AsCdP in #5, pressurized to 1.5 GPa by HSE06 → computed energy gap 0.0 eV
Br8C10 in #14 by r²SCAN+D3(BJ) → computed energy gap 2.1 eV
Ti4CoIr8Al3 in P4/mmm, at 8 GPa by GGA-PBEsol → computed energy gap 0.0 eV
2H-S2Ta in #194 by MS-PBEl → computed energy gap 0.0 eV
As2Ba2Cd in #72, under +4.5% shear between [001] and [010] by GGA-PBEsol → computed energy gap 0.5 eV
C10H8As3O6Ta in #5 by r²SCAN+D3(BJ)-ATM → computed energy gap 1.9 eV
AlCrHfRu in #216, +2.4% isotropic strain within the (111) plane by rSCAN → computed energy gap 0.0 eV
C12H8O4S4 in #20, -1.2% isotropic strain within the (001) plane by sX-LDA → computed energy gap 1.9 eV
In4LaRh2Y in #12, pressurized to 3 GPa by r²SCAN → computed energy gap 0.0 eV
Na2MnF6 in P-31m, spins alternating (11-20) planes by r²SCAN+rVV10 → computed energy gap 3.4 eV
Mg2Hg2Zn3CdS8 in Pm by HSE06 → computed energy gap 2.0 eV
HgSeSnTe in #186 by HSE06 → computed energy gap 0.6 eV
CoPdPtY4 in #10 by vdW-DF-cx → computed energy gap 0.0 eV
Ca3ZnO in Pm-3m, +2% biaxial strain in the (110) plane, other dimensions held by HISS → computed energy gap 0.0 eV
Ag3CuMo2Te8 in #22 by HSE06 → computed energy gap 0.5 eV
AsGaNi5 in #123 by HSE06 → computed energy gap 0.0 eV
Sc5FePd4 in P4/mmm by r²SCAN+rVV10 → computed energy gap 0.0 eV
A15 SnV3, -3.6% strain along the [111] axis, no transverse cell relaxation by HSE06 → computed energy gap 0.0 eV [experimental value: unstrained SnV3 (Pm-3n): band gap 0 eV (a metal, no gap)]
C4S6 in #14, pressurized to 3 GPa by DSH → computed energy gap 2.2 eV
O12PbSnW2Zn2 in #147 by HSE06 → computed energy gap 2.8 eV
TiSn2S6 in P-31m by PBEsol+DMFT → computed energy gap 0.4 eV
OSiSr3 in #221, lattice parameters set to Ca3SiO values by WC → computed energy gap 0.0 eV [experimental value: unstrained OSiSr3 (Pnma): band gap 0.84 eV (powder, diffuse reflectance)]
INiO6Rb in #149 by r²SCAN → computed energy gap 1.7 eV
H10N2Pb5Te2 in #15, pressurized to 6 GPa by sX-LDA → computed energy gap 0.8 eV